the tetragonal Sc₂FePt (110) surface (P4/mmm, no. 123) (6.7 Å thick) was studied in DFT-HSE06, where its magnetization M equals 0.4 Bohr magnetons per atom.

the tetragonal Ti₃Ag (100) surface (P4/nmm, no. 129) (4.3 Å thick) was studied in DFT-HSE06 (remark: doubtful: it includes the strain energy of another functional's geometry), where its γ_surf equals 1.9 J m⁻².

the rhombohedral LuLaO₂ (112̄0) surface (R3̄m, no. 166) (6.7 Å thick) was studied in WC, where its density of states within about 0.2 eV of the Fermi energy equals 0.537 states/eV per atom.

Substitutional Ca on the Mg site (Ca_Mg) (site 3 of 3) in orthorhombic Mg₅Y₃ (Cmmm, no. 65) (1 out of 20) was studied in DFT-r2SCAN, where its density of states within about 0.4 eV of the Fermi energy equals 0.786 states/eV per atom.

tetragonal Ca₂Cu₄ZnGe₃ (P4̄m2, no. 115) was studied in DFT-r2SCAN, where its lattice parameter along the a axis equals 4.124 Å and its lattice constant c equals 10.04 Å.

Within DFT-r2SCAN, P substituting for O (site 1 of 14) in La2Si2O7 (P1) (1 in 28) is found to have a calculated maximum bandgap in the neighbourhood of the Fermi energy of 2.060 eV and a calculated energy of the lowest unoccupied state relative to the highest occupied state of 1.225 eV.

Within PET-OMat-S (machine-learned potential), rhombohedral NbNi₃ (R3̄m, no. 166) is found to have a formation energy from the elements of -0.2 eV per atom. Measurements on NbNi3 (Pmmn) find a formation enthalpy of -130 kJ/mol (give or take 0.049, by calorimetry).

the tetragonal HfTiZnGa (100) surface (I4̄m2, no. 119) (4.1 Å thick) was studied in DFT-HSE06, where its calculated energy band gap equals 0.0 eV.

Within HISS, the hexagonal Y₂FeCo₃ (101̄0) surface (P6₃/mmc, no. 194) (8.8 Å thick) (remark: doubtful: the cells may be in different spin or electronic states, so their differences needn't come from the stated change) is found to have an electron work function of 2.9 eV.

the rhombohedral ordered Zr₀.₅Ti₀.₅C (112̄0) surface (R3̄m, no. 166) (4.8 Å thick) was studied in DFT-r2SCAN, where its γ_surf equals 3.6 J m⁻².

Within r²SCAN+SOC, the tetragonal RuRh₂Pd (110) surface (P4/mmm, no. 123) (7.6 Å thick) is found to have an electron work function of 5.0 eV.

Within WC, the tetragonal CoPtCu (110) surface (P4mm, no. 99) (3.8 Å thick) (remark: doubtful: it includes the strain energy of another functional's geometry) is found to have a γ_surf of 2.5 J m⁻².